Computed values

At the PBEsol level, caesium dihydrogen arsenate [#11] shows an average volume per atom of 15.6 Å³/atom. Experimentally, CsH2AsO4 (Fdd2) has a volume of 15.72 Å³/atom (diffraction).